First-principles data

BaZn2Bi2 [I4/mmm, no. 139] by r2SCAN -> calculated energy gap 0.0 eV
ZrTi4N5 [I4/m], C substituting for N (next to 5 Ti and 1 Zr), 1 in 15 by PBEsol -> ΔE_sub 1.8 eV
MgCoB(100) [P4/nmm, no. 129], 10.5 Å thin film by r2SCAN -> surface energy 2.1 J m-2
TaIr3(0001) [R-3m, no. 166], 4.5 Å thin film by r²SCAN+SOC -> work function Φ 4.9 eV
ScZrRuIn [P4mm], (110) surface, 11.4 Å film by HISS (remark: doubtful: it includes the strain energy of another functional's geometry) -> surface energy 1.7 J m-2
CoAgCu4(110) [P4mm, no. 99], 3.7 Å thin film by HSE06 (remark: doubtful: it includes the strain energy of another functional's geometry) -> surface energy 1.3 J m-2
WSnS3Se(110) [Imm2, no. 44], 5.1 Å thin film by HSE06 (remark: doubtful: it includes the strain energy of another functional's geometry) -> surface energy 0.2 J m-2
ordered Ge0.1875Si0.8125 [Pmm2, no. 25], Si_Ge (q = 0) defect (site 3 of 3), 32-atom supercell by PBEsol -> mean radial shift ⟨Δr⟩ of the defect's first neighbours (negative if inward) -0.033 Å, displacement d_max of the most displaced host atom 0.035 Å
RhNi2Te6 [P-31m], (10-10) surface, 5.8 Å film by vdW-DF3-opt1 -> work function Φ 5.2 eV
trimanganese silicide [Fm-3m, no. 225] by HSE06 (remark: doubtful: the run may have ended in a false, metastable or unconverged electronic or spin state) -> average DOS within approximately ±0.4 eV of the Fermi level 0.325 states/eV per atom, electron spin polarization in an energy window around EF -88.83 %, maximum local spin moment 1.329 Bohr magnetons; vs measured: ordered moment 0.19 μB (D0_3, for Mn, 4.2 K, B/D sites)
Nb3Mn5Co3Al [P3m1, no. 156] by r2SCAN -> average DOS within approximately ±0.4 eV of the Fermi level 1.137 states/eV per atom
CoCuInBi(110) [Pmc21, no. 26], 9.7 Å thin film by WC -> work function Φ 4.0 eV
Sr2Rh5Zn5 [Pmmm], Ca substituting for Sr (next to 12 Rh and 6 Zn), 1 in 4 by PBEsol -> lattice constant a 4.021 Å, cell parameter along the b axis 5.509 Å, c-axis length 9.159 Å, average of the 18 shortest interatomic distances from the doping site 3.262 Å, atomic volume change ΔΩ/Ω0 -0.735 %
IrPd3(100) [I4/mmm, no. 139], 7.8 Å thin film by MS-B86bl -> average DOS within approximately ±0.2 eV of the Fermi level 1.427 states/eV per atom
TaNbCo [Fmmm, no. 69], Ir_Co defect, 1 out of 12 by r2SCAN -> ΔE_sub -0.9 eV
cubic Pt3Al, Mo_Al defect, 1 out of 8 by N12-SX -> average DOS within approximately ±0.4 eV of the Fermi level 0.367 states/eV per atom
Sr2CaIr [Pnma, no. 62], Co_Ir defect, 1 out of 8 by r2SCAN -> lattice constant a 7.884 Å, cell parameter along the b axis 9.875 Å, c-axis length 6.932 Å, average of the 8 shortest interatomic distances from the doping site 3.178 Å, atomic volume change ΔΩ/Ω0 0.310 %
LiBaInCl6(11-20) [P312, no. 149], 13.1 Å thin film by PET-MAD-S 1.6 (machine-learned potential) -> surface energy 0.2 J m-2
ScNi2Zn10 [P-1, no. 2], Ag_Ni defect, 1 out of 4 by LDA -> average DOS within approximately ±0.4 eV of the Fermi level 0.433 states/eV per atom
Zr3Ru2Si4 [C2/m, no. 12] by PET-MAD-S 1.6 (machine-learned potential) -> formation energy per atom -0.9 eV atom⁻¹
Rh4SiP [R-3m, no. 166], Cl_P defect, 1 out of 4 by PBEsol -> ΔE_sub 4.3 eV
Mg5Ag4Cu [P4/mmm, no. 123] by r2SCAN -> average DOS within approximately ±0.2 eV of the Fermi level 0.257 states/eV per atom
CoNi2InSb(11-20) [P-6m2, no. 187], 6.2 Å thin film by r2SCAN -> average DOS within approximately ±0.2 eV of the Fermi level 0.816 states/eV per atom
IrAgCu6 [P4/mmm], neutral Cu-on-Ag antisite, 32-atom cell by GAM -> average DOS within approximately ±0.4 eV of the Fermi level 0.541 states/eV per atom
CsClF2 [R-3m, no. 166] by SOGGA11-X -> calculated width of the largest electronic gap close to EF 7.923 eV, calculated HOMO-LUMO energy gap ΔEHL 7.923 eV
dhcp aluminum by r²SCAN+D3(BJ) -> average DOS within approximately ±0.4 eV of the Fermi level 0.363 states/eV per atom
Mg2TaN3 [C2/m, no. 12], Sn_Ta defect, 1 out of 6 by r²SCAN+D3(BJ)-ATM -> ΔE_sub 5.9 eV
TiRhPtPd [P-1] by PET-OMat-S (machine-learned potential) -> volume per atom 15 A^3/atom
Co2HfSi2 [I4/mmm, no. 139], Ca_Hf defect, 1 out of 5 by MS-B86bl (remark: doubtful: it includes the strain energy of another functional's geometry) -> ΔE_sub 1.3 eV
orthorhombic vanadium pentoxide(100) [Pmmn, no. 59], 3.5 Å thin film by HSE06 -> calculated smallest valence-to-conduction band gap at the same k-point 4.604 eV; vs measured: bulk V2O5 (Pmmn): smallest direct gap 2.3 eV (powder, diffuse reflectance)
FeAl3 [P42/mnm], Os substituting for Fe, 1 in 8 by M05-2X -> calculated width of the largest electronic gap close to EF 2.311 eV, calculated HOMO-LUMO energy gap ΔEHL 2.311 eV
KScSeTe [R3m, no. 160], Te_Se (q = 0) defect, 28-atom supercell by HSE06 -> calculated width of the largest electronic gap close to EF 1.657 eV, calculated HOMO-LUMO energy gap ΔEHL 1.657 eV